Computed values

We ran DFT-PBEsol on PtCu3 (space group R-3m) and found that its formation energy is -0.05 eV per atom. Experiment gives PtCu3 (Pm-3m) a formation enthalpy of -43.19 kJ/mol (powder, direct synthesis calorimetry).

When HgCu2SiS2Te2 (space group Fmm2) is calculated with DFT-r2SCAN, the formation energy is -0.28 eV per atom.

When Ni5Pt2Mn3 (space group Pmmm) is calculated with MACE-MPA-0 (machine-learned potential) (remark: doubtful: it relaxed to a cell whose proportions differ from the given one's by over 8%), the formation energy is -0.08 eV per atom.

We ran DFT (LDA) on Ni3P (trinickel phosphide) (space group Cmcm) (remark: doubtful: it includes the strain energy of another functional's geometry) and found that its formation energy is -0.52 eV per atom. In experiments on Ni3P (I-4), the formation enthalpy is -0.5699 eV/atom (298 K).

When Co7NiCu4 (space group P3m1) is calculated with DFT-PBEsol, the formation energy is 0.04 eV per atom.

We ran DFT-r2SCAN on CoWGe (space group Pnma) and found that its formation energy is 0.09 eV per atom.

When Cr8C5P3 (space group C2) is calculated with DFT-PBEsol, the formation energy is 0.12 eV per atom.

We ran BEEF-vdW on GaTaSc (space group P4/nmm) (remark: doubtful: it includes the strain energy of another functional's geometry) and found that its formation energy is -0.35 eV per atom.

When Ti8Ru5Ir (space group P1) is calculated with PET-OMat-S (machine-learned potential), the formation energy is -0.67 eV per atom.

When In4ZnCa5 (space group P4/mmm) is calculated with DFT (LDA) (remark: doubtful: it includes the strain energy of another functional's geometry), the formation energy is -0.49 eV per atom.

When PbSnCd2Ag4Te8 (space group Amm2) is calculated with DFT-r2SCAN, the formation energy is -0.25 eV per atom.

We ran DFT-r2SCAN on ZnZr2Si (space group Amm2) and found that its formation energy is -0.69 eV per atom.

We ran BLYP on MgCd2Zn2Se5 (space group R3m) (remark: doubtful: it includes the strain energy of another functional's geometry) and found that its formation energy is -0.84 eV per atom.

When InPd3 (space group P6_3/mmc) is calculated with rev-vdW-DF2 (remark: doubtful: it includes the strain energy of another functional's geometry), the formation energy is -0.42 eV per atom. As measured, InPd3 (I4/mmm) has a formation enthalpy of -212.6 kJ/mol (powder, 320 K, liquid-tin solution calorimetry).

When PtPdFe4B4 (space group P4/m) is calculated with WC (remark: doubtful: it includes the strain energy of another functional's geometry), the formation energy is -0.16 eV per atom.

We ran rVV10 on ordered Hf0.25Zr0.25Ti0.5Se2 (space group C2/m) and found that its formation energy is -1.17 eV per atom.